Within r2SCAN meta-GGA, TiNb9 (P4/mmm) is found to have a volume of 17.9 Å³/atom. Ti2Nb2Ge3 (R-3m) was studied in MACE-MPA-0 (machine-learned potential) (remark: doubtful: it relaxed to a cell whose proportions differ from the given one's by over 8%), where its volume equals 17.8 Å³/atom. ZnSnHg4S2Se4 (Cm) was studied in r2SCAN meta-GGA, where its volume equals 27.6 Å³/atom. Sc2CrAuC (Cmmm) (120° spin spiral) was studied in DFT (PBEsol), where its volume equals 15.3 Å³/atom. Within r2SCAN meta-GGA, LuNi5 (P6/mmm) is found to have a volume of 12.9 Å³/atom. When it is measured, the volume is 13.39 Å³/atom (diffraction). Mn2AlB2 MAB phase (uniaxial strain ∥ [001]: -1%) was studied in DFT (PBEsol), where its volume equals 8.8 Å³/atom. When unstrained Mn2AlB2 (Cmmm) is measured, the volume is 9.35 Å³/atom (diffraction). Within DFT (PBEsol), Mo7Co6 (R-3m) (uniaxial strain ∥ [1-100]: +4.5%) is found to have a volume of 13.0 Å³/atom. Pb2C (Fm-3m) was studied in PET-OMAD-S (machine-learned potential), where its volume equals 22.8 Å³/atom. BaRh2O6 (P-31m) was studied in r2SCAN meta-GGA, where its volume equals 14.7 Å³/atom. 1T-SnSe2 (P-3m1) was studied in r2SCAN+D3(BJ), where its volume equals 26.3 Å³/atom. Experimentally, it has a volume of 25.64 Å³/atom (diffraction). Ag2CO3 (P21/m) (uniaxial strain ∥ [100]: -1.5%) was studied in LAK, where its volume equals 13.1 Å³/atom. Measurements on unstrained Ag2CO3 (P21/m) find a volume of 12.57 Å³/atom (diffraction). Within HSE06+D3, C4Cl4S3 (P-1) is found to have a volume of 22.6 Å³/atom. When C4Cl4S3 (P-1) is measured, the volume is 21.18 Å³/atom (180 K, diffraction). Within HISS, HfFe4Al8 (I4/mmm) (under 5 GPa) (remark: doubtful) is found to have a volume of 14.1 Å³/atom. ZnN6 (P21/c) was studied in PET-OMat-S+D3(BJ) (machine-learned potential), where its volume equals 14.1 Å³/atom. Mg3Hg2S3Te2 (I-4m2) was studied in DFT (PBEsol), where its volume equals 27.3 Å³/atom. Within GAM, Cu2CdGeTe4 (I-42m) is found to have a volume of 31.6 Å³/atom. Within r2SCAN meta-GGA, Pb2Cd3SeTe4 (I4mm) (under 1.5 GPa) is found to have a volume of 29.1 Å³/atom. FePt3 (I4/mmm) (biaxial ε_∥ = -1.5%, (001) plane) was studied in HSE12s (remark: doubtful), where its volume equals 14.6 Å³/atom. When unstrained FePt3 (Pm-3m) is measured, the volume is 14.42 Å³/atom (diffraction). Within DFT (PBEsol), Co3Ni5Sn4 (P3m1) is found to have a volume of 13.3 Å³/atom. CdMg3Se4 (Pmm2) was studied in HSE06 hybrid DFT, where its volume equals 26.9 Å³/atom. ScVTa2O8 (P2) was studied in DFT (PBEsol), where its volume equals 11.2 Å³/atom. Within PET-OMat-S (machine-learned potential), Sr2CoReO6 (I4/m) is found to have a volume of 12.7 Å³/atom. In experiments on it, the volume is 12.30 Å³/atom (diffraction). PdSe (P63/mmc) was studied in SCAN, where its volume equals 18.3 Å³/atom. Experiment gives PdSe (P42/mbc) a volume of 19.50 Å³/atom (153 K, diffraction). Ba2BiSbO6 (Cm) was studied in SevenNet-l3i5+D3(BJ) (machine-learned potential), where its volume equals 16.1 Å³/atom. Measurements on Ba2BiSbO6 (R-3) find a volume of 15.66 Å³/atom (diffraction).